First-principles data

1. Bi2Te3-type In2Te3 in R-3m, sheet, 3 layers: rev-vdW-DF2 calculated band gap 0.00 eV [experimental value: bulk In2Te3 (F-43m): band gap = 1.2 eV]
2. orthorhombic Au₂CuZrTe₄ in Fmm2: HSEsol (remark: doubtful: it relaxed to a cell whose proportions differ from the given one's by over 8%) calculated band gap 0.00 eV
3. Sr2PdIn2Sn4 in I4/mmm, (101) surface, 5.7 Å film: vdW-DF-C09 calculated band gap 0.00 eV
4. MgSc₃Pd₂, (110) film, approx. thickness 12 Å, Li instead of the outermost Mg: HSE06 calculated band gap 0.00 eV
5. monoclinic Sc₂BiSbTe₆ in Cm, sheet, 1 layer thick: HSEsol calculated band gap 1.28 eV
6. AgSb2F12 in P-1, sheet, 1 layer: r2SCAN+D3(BJ) calculated band gap 0.00 eV
7. (100)-oriented tetragonal Rb₂N₃I surface in P4/mbm, 9.3 Å thick film: PBEsol calculated band gap 3.92 eV
8. monoclinic HfTiV₂Se₈ in C2/m, sheet, 1 layer thick: HSE06+D3(BJ) calculated band gap 0.00 eV
9. Nb₅Al₃, (101) film, approx. thickness 11 Å, Ta instead of the outermost Nb: HSE06 calculated band gap 0.00 eV
10. (110)-oriented tetragonal Au₃Ag₂ surface in I4/mmm, 6.1 Å thick film: PBEsol calculated band gap 0.00 eV
11. monoclinic WSnS₄ in Cm, sheet, 4-layer: LDA calculated band gap 0.00 eV
12. monoclinic Sr₂NbSbO₇ in Cm: LAK calculated band gap 2.87 eV
13. (100)-oriented tetragonal W₂Al₅ surface in P4/mbm, 13.7 Å thick film: MS0 calculated band gap 0.00 eV
14. monoclinic ZrNbNO₃ in P2₁: HISS calculated band gap 4.39 eV
15. α-calcium difluoride: r2SCAN calculated band gap 7.98 eV [experimental value: band gap = 12.1 eV (bulk)]
16. orthorhombic Cs₂Rb₂Na₈As₃P in Fmm2: WC (remark: doubtful: the gap is so narrow that the bands may be crossed or inverted) calculated band gap 0.09 eV
17. ordered GaSe₀.₅S₀.₅, sheet: HSE06 calculated band gap 3.12 eV
18. NaLiCaMgBr6 in R3: GW (G0W0@HSE06) calculated band gap 6.99 eV
19. monoclinic Ag₂Au₆Ga₂Sb in Cm: HSE06 calculated band gap 0.00 eV
20. ZrGe2 in P21/m: mBEEF calculated band gap 0.00 eV [experimental value: ZrGe2 (oC12 (ZrSi2), Cmcm): band gap = 0 eV (a metal, no gap)]
21. calcite LuBO3 in R-3c: WC calculated band gap 4.98 eV
22. SrMgAu2Ge2 in P-3m1, (11-20) surface, 6.6 Å film: HSE06 calculated band gap 0.00 eV
23. Mg2AgAlSe4 in I-42m: HSE06 calculated band gap 2.89 eV
24. (11-20)-oriented rhombohedral La₂NiTiO₆ surface in R-3, 8.3 Å thick film: HSE06 (remark: not the ground state) calculated band gap 3.78 eV
25. (110)-oriented tetragonal Nb₅Ir₄Pd surface in P4/mmm, 4.0 Å thick film: HSE06 calculated band gap 0.00 eV
26. Co5CuGa4 in P4/mmm, (110) surface, 6.0 Å film: HSE12s calculated band gap 0.00 eV
27. MnGe in P6/mmm, (10-10) surface, 15.9 Å film: r2SCAN calculated band gap 0.00 eV [experimental value: bulk MnGe (P213): band gap = 0 eV (a metal, no gap)]
28. (11-20)-oriented hexagonal KBaSb surface in P6₃/mmc, 6.0 Å thick film: GW (G0W0@PBEsol) calculated band gap 0.88 eV
29. Y3ZnAl2 in P-3m1: PBEsol calculated band gap 0.00 eV
30. (11-20)-oriented rhombohedral Ga₃AlP₃Sb surface in R3m, 9.9 Å thick film: PBEsol+D3(BJ) calculated band gap 0.57 eV
31. La4Ga2Al in R-3m, (10-11) surface, 8.8 Å film: HSE06 calculated band gap 0.00 eV
32. LaZn3Si in I4mm, (100) surface, 8.3 Å film: BEEF-vdW calculated band gap 0.00 eV